First-principles data

Compound & Space group & System & Functional & Remark & Result & experimental value \\
\hline
Nb$_8$Ag & I4/mmm & ε$_{biax}$ = +0.5% in the (001) plane & r2SCAN & - & D(E) averaged from about 0.2 eV below to about 0.2 eV above E$_F$ 0.938 states/eV per atom; ΔE vs. the undeformed cell 0.707 meV atom⁻¹; mean in-plane stress (negative in compression) 1.131 GPa & - \\
VSnSSe$_3$ & Cm & cell parameters taken from ZrSnSSe$_3$ & r²SCAN+D3(BJ) & - & ⟨d$_{NN}$⟩ 2.529 Å; avg. NN distance at the V site (6 neighbors) 2.542 Å & - \\
bismuth monotelluride (BiTe) & Fm$\bar{3}$m & - & PBEsol & - & volume per atom 33 A^3/atom & volume 33.85 Å³/atom (diffraction) \\
BaMn$_2$Sb$_2$ & I4/mmm & +2% axial strain in the [100] direction & PBEsol & not the ground state & volume per atom 25 A^3/atom & - \\
C54 TiSi2 & Fddd & +2% biaxial strain in the (010) plane, other dimensions held & PBEsol & - & electron-phonon coupling constant λ 0.290; average distance an electron travels between collisions at room temperature 10.92 nm & - \\
YZn$_3$Al$_4$ & P4/mmm & - & r2SCAN & - & D(E) averaged from about 0.2 eV below to about 0.2 eV above E$_F$ 0.197 states/eV per atom & - \\
LiCaCoH$_6$ & F$\bar{4}$3m & - & LDA & - & E$_{form}$ -0.6 eV atom⁻¹ & - \\
Cs$_2$SiP$_2$ & Ibam & - & MACE-MPA-0+D3(BJ) (machine-learned potential) & - & volume per atom 31 A^3/atom & volume 32.66 Å³/atom (diffraction) \\